KRh₂P₂(101) surface (space group I4/mmm), film 11.1 angstroms in thickness; r²SCAN+SOC; E_surf: 1.03 J m-2
Y4BSeS2 (space group Cmmm); PET-OMat-S (machine-learned potential); incompressibility: 81 GPa
HfCrRuAl (space group F-43m); r²SCAN; Poisson's ratio ν_H in the Hill approximation: 0.240; longitudinal acoustic velocity (polycrystalline average): 5.679 km s⁻¹; transverse elastic wave velocity in the polycrystal: 3.322 km s⁻¹; Debye temperature from elastic constants: 440.2 K
PdNi₄, thin (110)-oriented layer, t_film ≈ 8 Å, surface ∥ parent {210}_cubic, outermost Ni → Fe; HSE06; theoretical band gap: 0.00 eV
ytterbium(II) bromide (YbBr₂) (space group Pnnm); HSE06; atomic volume: 32.6 Å³/atom [measured: volume = 33.46 Å³/atom (diffraction)]
Ag₅Al₂(110) surface (space group I4/mmm), film 8.7 angstroms in thickness; HSEsol; theoretical band gap: 0.00 eV
Al₂MnWO₈ (space group Cmmm), Ga dopant on an Al site, 1 in every 4 substituted; TASK; total magnetic moment per cell: 6.002 μB; largest atomic spin magnetic moment: 3.056 μB
ordered Hf₀.₅Ti₀.₅SSe (space group Pm), two-dimensional crystal, 2-layer-thick film; rev-vdW-DF2; density of electronic states g(E) within roughly 0.2 eV on either side of the Fermi level: 0.116 states/eV per atom
PdAu₂Zn₂ (space group R-3m), neutral missing Au atom, supercell size: 35 atoms, reference: pure elements; r²SCAN; formation enthalpy: 0.65 eV
Ca₂RhNiGe₂ (space group P-4m2); GGA-PBEsol; density of electronic states g(E) within roughly 0.4 eV on either side of the Fermi level: 0.737 states/eV per atom
V₂W, thin (10-10)-oriented layer, t_film ≈ 11 Å, surface ∥ parent {211}_cubic, outermost V → Nb; HISS+SOC; theoretical band gap: 0.00 eV
Zr₂AgAl₂ (space group P4/mbm); EAM (force field) (remark: doubtful: it relaxed to a cell whose proportions differ from the given one's by over 8%); elastic stiffness coefficient c11: 88.67 GPa; elastic stiffness coefficient c12: 94.46 GPa; elastic stiffness coefficient c13: 98.24 GPa; elastic stiffness coefficient c33: 113.9 GPa; elastic stiffness coefficient c44: 40.86 GPa